Computed values

MgZn₄S₃Se₂ (space group R3m, No. 160), +1.2% uniaxial strain along [1-100] | PBE | computed minimum vertical band gap: 1.395 eV
VNbN₂ (vanadium niobium nitride) (space group P3m1, No. 156), at 1.5 GPa | PBE | V/N: 12 Å^3/atom
PbCdS₂O₆ (space group Pm, No. 6), +3% uniaxial strain along [001], other dimensions held | LDA | computed minimum vertical band gap: 3.291 eV
InGaAlSb₃ (indium gallium aluminum antimonide) (space group P3m1, No. 156) | SevenNet-l3i5 (machine-learned potential) | V/N: 32 Å^3/atom
RbNa₂MnF₅ (rubidium sodium manganese fluoride) (space group P4/mbm, No. 127) | r²SCAN | total magnetic moment per atom: 0.6 μB/atom
RhCoPt₂ intermetallic (space group C2/m, No. 12), +1% uniaxial strain along [001] | PBEsol | distance from Pt to its farthest first-shell neighbor: 2.734 angstrom | mean transverse normal strain: -0.287 %
Ti₂N (titanium nitride) (space group R3̄m, No. 166) | PET-OMAD-S (machine-learned potential) | elastic stiffness coefficient c11: 310.3 GPa | elastic stiffness coefficient c12: 92.17 GPa | elastic stiffness coefficient c13: 81.70 GPa | elastic stiffness coefficient c33: 362.8 GPa | elastic stiffness coefficient c44: 3.66 GPa
Ru₅CoSi₂Ge (space group Amm2, No. 38) | PET-OMat-S (machine-learned potential) | bulk elastic modulus: 231 GPa
Sc₂InN₃ (scandium indium nitride) (space group I4/mmm, No. 139) | r²SCAN (remark: doubtful: it includes the strain energy of another functional's geometry) | ΔHf: -1.4 eV/atom
As₆SSe₄Te₄, nanosheet, on the lattice of Sb6SSe4Te4 | r²SCAN (remark: doubtful: a control may not isolate what it is meant to, or may not be quite as described) | electron affinity: 4.5 eV
BN, nanosheet | SCAN | electron affinity: 0.8 eV
Cu₃TaTe₄ (copper tantalum telluride) (space group P4̄3m, No. 215) | PBE | mass density: 6.739 g/cm3 | mean distance to the closest neighbouring atom: 2.630 angstrom | lattice constant a: 6.012 angstrom | average of the 4 shortest interatomic distances from the Te site: 2.636 angstrom [expt.: a = 5.928 Å (powder, X-ray diffraction)]